DFT results

Q: What does MS2 give for alpha-BeH2 (Ibam, orthorhombic)?
A: The isotropic modulus of rigidity is 26.7 GPa, the polycrystalline Young's modulus E is 59.9 GPa, the Poisson coefficient ν in the isotropic approximation is 0.122, the stiffness matrix element C11 is 49.4 GPa, the stiffness matrix element C12 is 0.7 GPa and the stiffness matrix element C13 is 2.1 GPa.

Q: What does PBE+U give for tetragonal zircon VBiO4 (I41/amd, tetragonal)?
A: The stiffness matrix element C33 is 260 GPa, the stiffness matrix element C44 is 34.8 GPa and the stiffness matrix element C66 is 11.1 GPa.

When BaClF (P4/nmm) is measured, the bulk modulus is 44 GPa (single crystal, 298 K, ultrasonic pulse echo and Brillouin scattering).
Task: estimate the HSE06 result for zhangpeishanite (BaClF).
Answer: bulk modulus 43 GPa

Measurements on PbCsCl3 (Pm-3m) find a bulk modulus of 20.5 GPa (cubic perovskite, single crystal, 323 K, adiabatic, Hill average from single-crystal elastic constants, ultrasonic pulse).
Q: What does r2SCAN+D3 give for cubic PbCsCl3?
A: The bulk modulus is 26 GPa.

Task: estimate the BEEF-vdW result for TaCaO2N (Pmc21, orthorhombic).
Answer: average volume per atom 12.7 Å³/atom

Measurements on ZnS (P63mc) find a volume of 19.81 Å³/atom (diffraction).
Task: estimate the r2SCANh result for 2H-ZnS.
Answer: average volume per atom 19.6 Å³/atom

Task: estimate the vdW-DF2 result for Cu4YBa2O8 (Cmmm, orthorhombic).
Answer: isotropic modulus of rigidity 32.1 GPa, polycrystalline Young's modulus E 86.4 GPa, Poisson coefficient ν in the isotropic approximation 0.344, stiffness matrix element C11 203 GPa, stiffness matrix element C12 65.0 GPa and stiffness matrix element C13 94.2 GPa

In the lab, Cu3Au (Pm-3m) shows a formation enthalpy of -28.45 kJ/mol (quoted from Orr).
Q: What does revTPSS give for L12 Cu3Au (Pm-3m)?
A: The E_form is -0.03 eV per atom.

In experiments on SnCdAs2 (I-42d), the formation enthalpy is -60.7 kJ/mol.
Task: estimate the vdW-DF3-opt2 result for chalcopyrite SnCdAs2.
Answer: E_form -0.10 eV per atom

Measurements on WAg2O4 (Pnn2) find an optical gap of 3.22 eV (at an unstated temperature, on a commercial sample).
Q: What does revPBE+D3 give for WAg2O4 (Pnn2, orthorhombic)?
A: The calculated lowest direct bandgap is 1.27 eV.

Experimentally, ZnF2 (P42/mnm) has a volume of 11.55 Å³/atom (diffraction).
Q: What does r2SCANh give for rutile-type ZnF2?
A: The average volume per atom is 11.4 Å³/atom.

Task: estimate the revTPSS result for inverse spinel In2MgS4 (Imma, orthorhombic).
Answer: lattice parameter along the a axis 7.672 angstrom, lattice parameter b 7.596 angstrom and c lattice constant 10.736 angstrom

In experiments on NbF5 (C2/m), the volume is 14.72 Å³/atom (diffraction).
Q: What does PBE give for NbF5 (C2/m, monoclinic) (remark: it relaxed far from the starting structure)?
A: The average volume per atom is 19.9 Å³/atom.

Task: estimate the r2SCAN0 result for GdK3F6 (P21/c, monoclinic).
Answer: E_form -3.59 eV per atom

When ZnCu (Pm-3m) is measured, the formation enthalpy is -23.45 kJ/mol (β′, 298 K).
Task: estimate the B3LYP result for beta-brass (ZnCu) (Pm-3m, cubic).
Answer: E_form -0.08 eV per atom

Measurements on HfC (Fm-3m) find a formation enthalpy of -230.1 kJ/mol (298 K).
Q: What does MS2 give for rock-salt HfC (Fm-3m, cubic)?
A: The E_form is -0.95 eV per atom.

Q: What does RPBE give for orthorhombic BeSiN2 (Pna21, orthorhombic)?
A: The isotropic modulus of rigidity is 169 GPa, the polycrystalline Young's modulus E is 400 GPa, the Poisson coefficient ν in the isotropic approximation is 0.185, the stiffness matrix element C11 is 472 GPa, the stiffness matrix element C12 is 111 GPa and the stiffness matrix element C13 is 72.1 GPa.

When IrZr (Pm-3m) is measured, the volume is 18.26 Å³/atom (diffraction).
Q: What does revPBE give for IrZr (Pm-3m, cubic)?
A: The average volume per atom is 18.3 Å³/atom.

Measurements on InBr3 (C2/m) find a = 6.646, b = 11.641, c = 6.633 Å (diffraction, on the paper's own axes).
Q: What does BEEF-vdW give for InBr3 (C2/m)?
A: The lattice parameter along the a axis is 6.956 angstrom, the lattice parameter b is 12.036 angstrom, the c lattice constant is 7.102 angstrom and the lattice angle β is 108.66 degrees.

Q: What does HSE06 give for α-P4S3 (remark: it relaxed far from the starting structure)?
A: The calculated VBM–CBM gap is 3.79 eV.

Q: What does PBE0 give for alpha-AlCe3?
A: The net spin moment is 1.04 Bohr magnetons per atom.

When TlBr (Pm-3m) is measured, a = 3.97 Å (cubic).
Q: What does r2SCANh give for B2 TlBr?
A: The lattice parameter along the a axis is 3.997 angstrom.

Measurements on MgF2 (P42/mnm) find a volume of 10.73 Å³/atom (diffraction).
Task: estimate the PBE result for sellaite (MgF2).
Answer: average volume per atom 11.4 Å³/atom

Experimentally, WBaO4 (I41/a) has a refractive index of 1.84.
Q: What does r2SCAN with independent particles and HSE06's gap, at long wavelengths give for scheelite-type WBaO4 (I41/a, tetragonal) (at the r²SCAN equilibrium geometry)?
A: The index of refraction (n) is 1.88 and the birefringence is 0.0206.